| Crystal | Symmetry | Case | Method | Remark | Result | measured |
|---|---|---|---|---|---|---|
| Ge1 O2 | P21/c | - | PBEsol | - | volume 15.2 Å³ per atom | Ge1 O2 (P42/mnm): volume = 9.26 Å³/atom (diffraction) |
| Ge1 Pt1 | P213 | - | MS-PBEl | - | density of states within about 0.2 eV of the Fermi level 0.327 states/eV per atom | - |
| Al2 Cu1 Pd1 | Fm-3m | - | PBEsol | - | volume 13.5 Å³ per atom | - |
| Al1 Mo1 N2 | P3m1 | - | HSE06 | - | density of states within about 0.2 eV of the Fermi level 0.601 states/eV per atom; mean Fermi velocity 2.864 10⁵ m/s | - |
| Mg4 Rb1 Sr1 | F-43m | - | MACE-MPA-0 (machine-learned potential) | - | lowest optical phonon at the zone centre (negative if imaginary) 82.98 cm⁻¹ | - |
| ordered Ag2Te0.5Se0.5 | P4mm | - | HSE06 | - | density 6.179 g/cm³; mean distance to the nearest neighbour 2.575 Å; lattice constant a 6.037 Å; lattice constant c 4.704 Å; mean distance from the Te site to its 4 nearest neighbours 2.692 Å | - |
| ordered TlI0.5Cl0.5 | Amm2 | biaxially strained by -1% in the (001) plane | RS-DDH | - | calculated smallest direct gap 2.605 eV | - |
| Mg3 O8 Sn1 Zn3 | C2/m | - | optB88-vdW | doubtful: it includes the strain energy of another functional's geometry | energy of formation -2.18 eV per atom | - |
| Al1 B1 P2 | R3m | under 2 GPa pressure | WC | - | calculated smallest direct gap 1.497 eV | - |
| Ca4 Ge1 S5 | I4 | - | PBEsol | doubtful | mean electron mass 0.43 electron masses | - |
| HgPb2Sn2Te5 | Imm2 | - | HISS | doubtful: this method may have relaxed the cell to another structure than the given one | density of states within about 0.2 eV of the Fermi level 0.106 states/eV per atom | - |
| Ag3 Ga1 | P-6m2 | - | N12-SX | - | density of states within about 0.2 eV of the Fermi level 0.155 states/eV per atom; mean Fermi velocity 14.39 10⁵ m/s | - |